Calculated properties

We ran r2SCAN on Li2CdSnTeSe3 [Cm] and found that its formation energy from the elements is -0.86 eV per atom.
We ran LDA on tetragonal Cd4Se5Sn [I-4, tetragonal] ((001) in-plane biaxial strain of +1%) and found that its average volume per atom is 29.6 Å³ per atom.
When triclinic Ga4O10Pb3Sr [P1, triclinic] is calculated with HSE06, the calculated energy gap is 2.64 eV.
We ran PBEsol on tetragonal Mo2TaW [P4/mmm, tetragonal] and found that its formation energy from the elements is -0.13 eV per atom.
We ran N12 on Ca6InGaO2 [Fm-3m] (at 4 GPa) (remark: without LO-TO splitting) and found that its top zone-centre optical mode is 359 cm^-1.
When hexagonal AlB2N3 [P63mc, hexagonal] is calculated with r2SCAN (remark: without LO-TO splitting), the top zone-centre optical mode is 1257 cm^-1.
When tetragonal CaCuPtSi2 [I-4m2, tetragonal] is calculated with PBEsol, the DOS within ~0.2 eV of EF is 0.449 states/eV per atom.
When rhombohedral HgSe2Te3Zn4 [R3m, rhombohedral] (+1.2% axial strain in the [11-20] direction) is calculated with r2SCAN, the lowest zone-center optical phonon frequency (negative if imaginary) is 18.35 cm^-1.
When tetragonal BeCaO4Zn2 [I-42m, tetragonal] is calculated with MS0, the electron band mass is 0.31 m₀.
When tetragonal AlRu2Ta [I-4m2, tetragonal] is calculated with PBEsol, the DOS within ~0.2 eV of EF is 0.540 states/eV per atom, the avg. Fermi velocity vF is 4.144 10⁵ m/s, the direction-averaged ωp is 4.398 eV, the in-plane Drude plasma frequency is 4.259 eV, the free-carrier plasma energy in the c direction is 4.664 eV and the ρ0λ averaged over transport directions is 12.47 10⁻¹⁶ Ω m².
When Sc4SnO8 [C2/m] is calculated with PBEsol, the formation energy from the elements is -3.11 eV per atom.
When trigonal I6RhTlZn [P312, trigonal] (cell parameters taken from TlCdRhI6) is calculated with r2SCAN, the lowest zone-center optical phonon frequency (negative if imaginary) is 21.86 cm^-1.
We ran PBEsol on trigonal AsBiO6Sr [P312, trigonal] ((0001) in-plane biaxial strain of +1.2%) and found that its average volume per atom is 14.4 Å³ per atom.
In experiments on unstrained Ga2O3 (β, C2/m), the electronic permittivity is 3.6 and the refractive index is 1.9 (approximate, near infrared). When β-gallium oxide [C2/m, monoclinic] ((010) in-plane biaxial strain of +1.5%) is calculated with r²SCAN+D3(BJ)-ATM, the average high-frequency dielectric constant is 3.812 and the directionally averaged long-wavelength refractive index is 1.952.
In the lab, unstrained In2O3 (cubic bixbyite, Ia-3) shows a highest zone-centre phonon of 636.2 cm⁻¹ (single crystal, 10 K, Raman spectroscopy). We ran PBEsol on monoclinic indium oxide [C2/m, monoclinic] (+1.5% axial strain in the [100] direction) (remark: without LO-TO splitting) and found that its top zone-centre optical mode is 610 cm^-1.
As measured, CuInTe2 (I-42d) has a volume of 29.33 Å³/atom (diffraction). When CuAu-type CuInTe2 is calculated with TM, the average volume per atom is 29.5 Å³ per atom.